Computed values

[r2SCAN+U] MnIn3O6 (space group R-3): elastic modulus c11 = 246 GPa, elastic modulus c12 = 106 GPa, elastic modulus c13 = 135 GPa, elastic modulus c33 = 255 GPa, elastic modulus c44 = 69.8 GPa, elastic modulus c14 = -9.8 GPa
[r²SCAN] Al4Au2Hf3 (space group C2/m, no. 12): elastic modulus c46 = 3.7 GPa
[r2SCAN+rVV10 shifted to the HSE06 gap] Cu3Sr6P5 (space group P42mc, no. 105): long-wavelength refractive index = 2.64, high-frequency dielectric constant = 6.95, real refractive index (589 nm) = 3.49, Δn(λ → ∞) = 0.049, Δn(589 nm) = 0.242, optical absorption edge at 1 μm⁻¹ (direct transitions only) = 1.96 eV
[r2SCAN+rVV10] NiAu2Sb6 (space group P-31m): interband contribution to ε2 at 3 eV = 14, interband contribution to ε2 at 5 eV = 4.6
[r²SCAN] Ga3Rh7 (space group C2/m, no. 12): DOS at EF = 0.64 per eV per atom
[r²SCAN] CuZnGa (space group Pnma): reflectance at a wavelength of 450 nm = 67 %, reflectance at a wavelength of 550 nm = 64 %, reflectance at a wavelength of 633 nm = 70 %, reflectance at a wavelength of 650 nm = 71 %
[r²SCAN] Li3ScSe3 (space group R-3): hole effective mass mh* in the (001) plane = 1.6 m₀, hole mass parallel to the c-axis = 0.26 m₀
[r²SCAN] Au4Th3 (space group R-3, no. 148): unscreened Drude plasma frequency ħω_p = 2.20 eV, lowest unscreened intraband plasma energy over electric-field directions = 1.99 eV, ħω of the lowest plasmon = 12.92 eV, localized surface plasmon resonance quality factor −ε1/ε2 at 633 nm = 0.49, solar absorptivity of the opaque material = 37 %, visible light transmission (VLT) through a 10 nm film = 29 %
[r²SCAN] IrUB3 (space group P63/mmc, no. 194): average imaginary part of the interband relative permittivity (800–2500 nm) = 23
[r2SCAN+rVV10] RhCaSr3 (space group C2221, no. 20): modulus of elasticity in shear = 9.9 GPa, elastic modulus = 25.0 GPa, lateral contraction ratio ν = 0.26, mass per unit volume = 3.26 g cm⁻³, modulus of hydrostatic compression = 17.3 GPa, elastic anisotropy index Aᵁ = 0.55
[r2SCAN+rVV10] AlTe (space group Fmm2, no. 42): electron effective mass along a = 0.20 m₀, electron effective mass along b = 0.45 m₀, electron effective mass me* along the c direction = 1.5 m₀
[r²SCAN] Ag2Mg9Y3 (space group Immm, no. 71): mean atoms-in-molecules (AIM) basin volume for Y = 21.4 Å^3, mean atoms-in-molecules (AIM) basin volume for Mg = 19.3 Å^3, mean atoms-in-molecules (AIM) basin volume for Ag = 44.7 Å^3
[r2SCAN+U] MnKH2BP2O9 (space group P21/c, no. 14): potassium electric field gradient (Vzz) = -2.48 ×10²¹ V/m², asymmetry parameter of the electric field gradient at K = 0.89, magnitude of e²qQ/h at the K site = 3.62 MHz, highest NQR transition frequency for K = 2.03 MHz, manganese electric field gradient (Vzz) = -1.41 ×10²¹ V/m², asymmetry parameter of the electric field gradient at Mn = 0.79
[r²SCAN] Cu9Mn3Ce2As7 (space group P-6, no. 174): volume per atom = 16.1 A^3/atom; vs observed: volume 16.21 Å³/atom (173 K, diffraction)
[r²SCAN] Zr2MgSc (space group P4mm, no. 99): PDOS(EF) of scandium 3d orbitals per eV per atom of Sc = 1.15, PDOS(EF) of zirconium 4d orbitals per eV per atom of Zr = 1.21
[r2SCAN+U] InCu2AgF8 (space group I-4, no. 82): depth of the opposite-spin VBM below the overall VBM = 0.04 eV, opposite-spin CBM relative to the overall CBM = 1.00 eV